| formula | symmetry | case | method | cell volume per atom [Å3/atom] | measured |
|---|---|---|---|---|---|
| Ca6PtAg | Amm2 | - | PET-OMAD-S (machine-learned potential) | 31.0 | - |
| L12 TaCo3 | Pm-3m | +2.4% biaxial strain in the (111) plane | GGA-PBEsol | 12.0 | unstrained TaCo3 (Pm-3m): volume = 12.36 Å³/atom (diffraction) |
| Cs2KInCl4 | P2/m | - | r²SCAN | 37.0 | - |
| In2GaAl2P3Sb2 | Cm | - | r2SCAN+D3(BJ) | 25.3 | - |
| Bi3SbSe2Te4 | R3m | uniaxially strained by +1.5% along [1-100] | r2SCAN+D3(BJ) | 32.4 | - |
| Ta3InB | Pm-3m | - | r2SCAN+SOC | 16.9 | - |
| rhombohedral potassium niobate | - | uniaxially strained by +1.5% along [11-20] | r²SCAN | 13.1 | unstrained KNbO3 (P4mm): volume = 12.98 Å³/atom (diffraction) |
| HfZrSe2Te2 | Cm | (100) plane strained biaxially by +3% | rVV10 | 29.9 | - |
| La7GaO12 | P1 | - | SevenNet-l3i5 (machine-learned potential) | 16.4 | - |
| La2Co3Ge | R-3m | - | HSE | 16.7 | - |
| Ag3Cu | I4/mmm | - | PET-MAD-S 1.6 (machine-learned potential) | 16.0 | - |
| MgZrAuAg | F-43m | - | EAM (force field) | 19.5 | - |
| IBr3 | P-1 | at 2 GPa | DFT-LDA | 28.4 | - |
| Mg2Hg2STe3 | R3m | - | MACE-MPA-0 (machine-learned potential) | 33.3 | - |
| MgCd4S5 | I-4 | - | PET-OMAD-S+D3(BJ) (machine-learned potential) | 23.6 | - |
| Sn2Pb3SeTe4 | R3m | - | r2SCAN+rVV10 | 32.1 | - |